With HSE06@PBE, we obtain for cubic CsGeI3 (Pm-3m) a computed minimum vertical band gap of 1.196 eV. Measurements on CsGeI3 (R3m) find a band gap of 1.63 eV. With HSE06@PBE, we obtain for Ga3InSe3S (No. 156) (+2% biaxial strain in the (0001) plane) a computed minimum vertical band gap of 0.895 eV. Calculations on Al2InAs3 (No. 156) with DFT-r2SCAN yield a computed minimum vertical band gap of 1.375 eV. Calculations on a sheet of WS2 with DFT-HSE06 yield a computed minimum vertical band gap of 2.263 eV. With HSE06@PBE, we obtain for an atomically thin sheet of PtZrS2Se2 (+3% uniaxial strain in its plane, at right angles to a shortest lattice vector) a computed minimum vertical band gap of 1.533 eV. Calculations on Sr2H2ClBr (No. 99) (-0.8% uniaxial strain along [100]) with DFT-PBEsol yield a computed minimum vertical band gap of 3.679 eV. Calculations on V3Ga3N8 (No. 174) with RPBE (remark: doubtful: the gap is so narrow that the bands may be crossed or inverted) yield a computed minimum vertical band gap of 0.597 eV. Calculations on Ge3Hf3N8 (Imm2) with HSE06@PBE yield a computed minimum vertical band gap of 2.028 eV. Calculations on CaCl2-type PtO2 with DFT-r2SCAN yield a computed minimum vertical band gap of 1.089 eV. With GLLB-SC, we obtain for Hf2PbSnO6 (No. 38) (+2% biaxial strain in the (010) plane, other dimensions held) a computed minimum vertical band gap of 4.293 eV. Calculations on MoWO4 (No. 187) with HSE06@PBE yield a computed minimum vertical band gap of 2.066 eV. With DFT-HSE06, we obtain for an atomically thin sheet of TiSSe (on the lattice of HfSSe) a computed minimum vertical band gap of 0.929 eV. With HSE06@PBE, we obtain for Zr2SnSrO6 (No. 25) a computed minimum vertical band gap of 4.227 eV. Calculations on ZnNaP (No. 129) (-1.5% uniaxial strain along [001]) with HSE06@PBE yield a computed minimum vertical band gap of 1.640 eV. Calculations on ZrS2 (No. 164) (-0.5% biaxial strain in the (0001) plane) with PBE+D3(BJ) yield a computed minimum vertical band gap of 1.450 eV. Calculations on NbOCl3 (No. 136) (-1.2% biaxial strain in the (001) plane) with PBE0 yield a computed minimum vertical band gap of 4.487 eV. Calculations on Li2TaSbO6 (R3) (at 9 GPa) with HSE06@PBE yield a computed minimum vertical band gap of 5.398 eV. With HSE06@PBE, we obtain for Mo3WS8 (No. 25) (on the lattice of WMo3Se8) a computed minimum vertical band gap of 1.706 eV. Calculations on GeSi3O8 (P2/m) (-3.6% uniaxial strain along [100]) with GW (G₀W₀@PBE) yield a computed minimum vertical band gap of 6.199 eV. Calculations on tetragonal TiCaO3 (No. 140) with GLLB-SC yield a computed minimum vertical band gap of 4.424 eV. Measurements on TiCaO3 (orthorhombic perovskite, Pnma) find a smallest direct gap of 3.5 eV (Gamma-Gamma, approximate). Calculations on stishovite (SiO2) (at 2.5 GPa) with DFT-PBEsol yield a computed minimum vertical band gap of 5.450 eV. In experiments on SiO2 (P42/mnm) at ambient pressure, the optical gap is 8.75 eV (single crystal, 290 K, optical absorption threshold). With DFT-r2SCAN, we obtain for InSc2N3 (No. 164) (+2% uniaxial strain along [0001], other dimensions held) a computed minimum vertical band gap of 2.391 eV. Calculations on ZrHfSnBaO6 (No. 82) with DFT-PBEsol yield a computed minimum vertical band gap of 2.647 eV. With PW91, we obtain for Zr3Si3N8 (No. 5) a computed minimum vertical band gap of 1.589 eV.